the (010) ScVB$_2$ surface (P2$_1$/m) (4.6-Å-thick slab) was studied in PET-OMat-S (machine-learned potential), where its surface energy equals 2.5 J/m2. A $\mathrm{Te_{P}}$ center in wurtzite BP (1 out of 18) was studied in PBE, where its calculated widest gap near the Fermi level equals 1.087 eV and its calculated gap between filled and empty levels equals 0.000 eV. In experiments on undoped BP (phase not stated), the band gap is 2.1 eV (approximate value). AlN (Fm-3m) was studied in PBE, where its volume equals 8 Å³/atom. Experiment gives AlN (P63mc) a volume of 10.43 Å³/atom (diffraction). the (110) Mg$_4$ZnO$_5$ surface (I4/mmm) (8.5-Å-thick slab) was studied in MACE-MPA-0+D3(BJ) (machine-learned potential), where its surface energy equals 1.2 J/m2. A neutral $\mathrm{H_{i}}$ center in KTiO$_3$ (Pmm2) (supercell size: 30 atoms) was studied in PBE, where its density of states within about 0.4 eV of the Fermi level equals 0.398 states/eV per atom. A $\mathrm{Al_{Mo}}$ center in WMoS$_4$ (Pmmn) (x_Al = 25%) was studied in LDA, where its calculated widest gap near the Fermi level equals 0.513 eV and its calculated gap between filled and empty levels equals 0.000 eV. Experiment gives undoped WMoS4 (alloy, P63/mmc) a band gap of 1.4 eV (photoluminescence at ambient conditions). Within HSE06@PBE, Ga3PAs2 (Imm2) is found to have a calculated band gap of 1.7 eV. A neutral $\mathrm{V_{Al}}$ center (site 3 of 3) in GaAlAs$_2$ (P1) (24-atom simulation cell, with respect to the elemental phases) was studied in LDA, where its formation energy equals 3.8 eV. Within SevenNet-0 (machine-learned potential), a neutral $\mathrm{O_{i}}$ center in Hf$_3$TaNb$_2$C$_6$ (P$\bar{3}$m1) (36-atom simulation cell, with respect to the elemental phases) is found to have a formation energy of -0.3 eV. the (11$\bar{2}$0) In$_2$AlSb$_3$ surface (P3m1) (4.5-Å-thick slab) was studied in PBEsol, where its mean distance to the nearest neighbour equals 2.710 Å, its distance between the film's outermost nuclei equals 3.038 Å and its shortest distance between two atoms equals 2.627 Å. Within MACE-MPA-0 (machine-learned potential), Ni$_2$SiGe (Pmc2$_1$) is found to have a volume of 13 Å³/atom. Within PBE, a (010)-oriented film of TiSi (around 13 Å in thickness) is found to have a work function of 3.6 eV.